{"formula": "tetragonal ThSbTe", "sg": "P4/nmm", "xc": "PBEsol", "bulk modulus [GPa]": 78}
{"formula": "ZrSnTe4", "sg": "P-3m1", "xc": "vdW-DF-C09", "bulk modulus [GPa]": 33}
{"formula": "trigonal ZnHgCdS₃", "sg": "P3m1", "xc": "PBE", "bulk modulus [GPa]": 56}
{"formula": "cubic indium(III) nitride (InN)", "sg": "F4̄3m", "expt.": "InN (wurtzite, P63mc): bulk modulus = 125.5 GPa (X-ray diffraction)", "xc": "PBE", "bulk modulus [GPa]": 121}
{"formula": "tetragonal Ru₂ThGe₂", "sg": "I4/mmm", "xc": "PBEsol", "bulk modulus [GPa]": 169}
{"formula": "monoclinic BiSbSeTe₂", "sg": "Cm", "xc": "PET-MAD-S 1.6+D3(BJ) (machine-learned potential)", "bulk modulus [GPa]": 30}
{"formula": "trigonal YLuO₃", "sg": "P3m1", "xc": "MACE-MPA-0 (machine-learned potential)", "bulk modulus [GPa]": 155}
{"formula": "zinc-blende InP", "sg": "F-43m", "expt.": "bulk modulus = 71.1 GPa (zincblende, single crystal, 300 K, from measured elastic constants, ultrasonic wave velocities)", "xc": "PBE", "bulk modulus [GPa]": 59}
{"formula": "monoclinic Ti₂WRuO₈", "sg": "Cm", "xc": "PET-MAD-S 1.6 (machine-learned potential)", "bulk modulus [GPa]": 165}
{"formula": "cubic VKH₃", "sg": "Pm3̄m", "xc": "PET-OMat-S (machine-learned potential)", "bulk modulus [GPa]": 48}
{"formula": "hexagonal Al₅Cr", "sg": "P6₃22", "xc": "MACE-MPA-0 (machine-learned potential)", "bulk modulus [GPa]": 86}
{"formula": "delta-tungsten mononitride", "expt.": "bulk modulus = 342 GPa (powder, hydrostatic volume compression)", "xc": "PBEsol", "bulk modulus [GPa]": 407}
{"formula": "monoclinic AlIn₆As₅Sb₂", "sg": "Cm", "xc": "PET-OMat-S (machine-learned potential)", "bulk modulus [GPa]": 46}
{"formula": "SnPb2O6", "sg": "C2/m", "xc": "SevenNet-0 (machine-learned potential)", "bulk modulus [GPa]": 78}
{"formula": "tetragonal ordered Nb₀.₅Ta₀.₅Si", "sg": "P4/mmm", "xc": "PBE", "bulk modulus [GPa]": 157}
{"formula": "monoclinic AlScIn₂N₄", "sg": "Pm", "xc": "PBEsol", "bulk modulus [GPa]": 151}
{"formula": "hexagonal Pd₅La", "sg": "P6/mmm", "xc": "MACE-MPA-0 (machine-learned potential)", "bulk modulus [GPa]": 115}
{"formula": "Zn4Te3Se", "sg": "P-43m", "xc": "LDA", "bulk modulus [GPa]": 59}
{"formula": "zinc-blende SiGe", "sg": "F-43m", "xc": "PET-OMat-S (machine-learned potential)", "bulk modulus [GPa]": 72}
{"formula": "Lu2Pb2O7", "sg": "C2/m", "xc": "PBEsol", "bulk modulus [GPa]": 97}
{"formula": "HfTiOs2As2", "sg": "Amm2", "xc": "PET-OMat-S (machine-learned potential)", "bulk modulus [GPa]": 194}
{"formula": "hexagonal Pd₄GeV", "sg": "P6̄m2", "xc": "MACE-MPA-0 (machine-learned potential)", "bulk modulus [GPa]": 151}
{"formula": "cubic zirconium monocarbide (ZrC)", "sg": "Fm3̄m", "case": "on the lattice of TaC", "expt.": "unstrained ZrC (rock salt, Fm-3m): bulk modulus = 223 GPa (single crystal, from measured single-crystal elastic constants)", "xc": "PBE", "bulk modulus [GPa]": 386}
{"formula": "monoclinic InScO₃", "sg": "Cm", "xc": "PBEsol", "bulk modulus [GPa]": 144}
{"formula": "orthorhombic VCoSi₂", "sg": "Pmmm", "xc": "r²SCAN", "bulk modulus [GPa]": 211}
{"formula": "trigonal ordered ReS₀.₅Se₁.₅", "sg": "P3̄m1", "xc": "PBE+D3(BJ)", "bulk modulus [GPa]": 53}
{"formula": "tetragonal ordered Ga₀.₅Al₀.₅P", "sg": "P4̄m2", "xc": "r²SCAN", "bulk modulus [GPa]": 89}
{"formula": "tetragonal CdPbSSe", "sg": "P4/mmm", "xc": "PET-OMat-S (machine-learned potential)", "bulk modulus [GPa]": 54}
{"formula": "monoclinic NbYMg₂O₆", "sg": "Cc", "xc": "MACE-MPA-0 (machine-learned potential)", "bulk modulus [GPa]": 98}
{"formula": "rock-salt niobium(IV) carbide", "sg": "Fm3̄m", "expt.": "bulk modulus = 320 GPa (298 K, isothermal)", "xc": "r²SCAN", "bulk modulus [GPa]": 312}
{"formula": "tetragonal Fe₂ScNaO₄", "sg": "P4/mmm", "xc": "PET-OMat-S (machine-learned potential)", "bulk modulus [GPa]": 95}
{"formula": "SnZn2SeTe2", "sg": "P-3m1", "xc": "PET-OMat-S (machine-learned potential)", "bulk modulus [GPa]": 51}